β′-AgZn | DFT (PBEsol) | density of states within about 0.2 eV of the Fermi level 0.242 states/eV per atom | mean Fermi velocity 14.65 10⁵ m/s
indium vanadate (InVO4) in #65 | DFT (PBEsol) | volume 11.3 Å³/atom; vs measured: InVO4 (Cmcm): volume = 13.53 Å³/atom (diffraction)